Calculated properties

Formula & Space group & Case & Functional & Result & experimental value \\
\hline
Ta$_2$Si & I4/mcm & P = 16 GPa & PBEsol & lattice constant a 6.015 Å; lattice parameter c 4.930 Å; crystallographic density D$_x$ 14.52 g/cm3; ⟨d$_{NN}$⟩ 2.534 Å; shortest Ta–neighbor distance in the first coordination shell 2.568 Å; distance from Ta to its farthest first-shell neighbor 3.187 Å & Ta2Si (C16, I4/mcm) at ambient pressure: a = 6.142, c = 5.029 Å, density 13.5 g/cm³ (calculated from lattice constants) \\
NbTaN & P3m1 & - & PBEsol & room-temperature resistivity 14.0 μΩ-cm & - \\
Cu$_2$LaSi$_2$ & I4/mmm & - & PBEsol & room-temperature resistivity 11.9 μΩ-cm & - \\
delafossite CuAlO2 & R-3m & - & PBE & B$_0$ 169 GPa & bulk modulus 200 GPa (high-pressure X-ray diffraction) \\
InGaN2 & P3m1 & +2.4% biaxial strain in the (0001) plane & PBE & m$_e$* 0.05 m₀ & - \\
Pd & Fm-3m & +1.5% biaxial strain in the (001) plane & PBEsol & room-temperature resistivity 8.4 μΩ-cm & unstrained Pd (fcc, Fm-3m): resistivity 10.8 μΩ cm (273 K) \\
half-Heusler NiTiSi & - & - & PBEsol & heat of formation -0.82 eV/atom & - \\
Al$_2$Ti$_3$HfC$_2$ & P3m1 & - & PBEsol & calculated bandgap energy 0.00 eV & - \\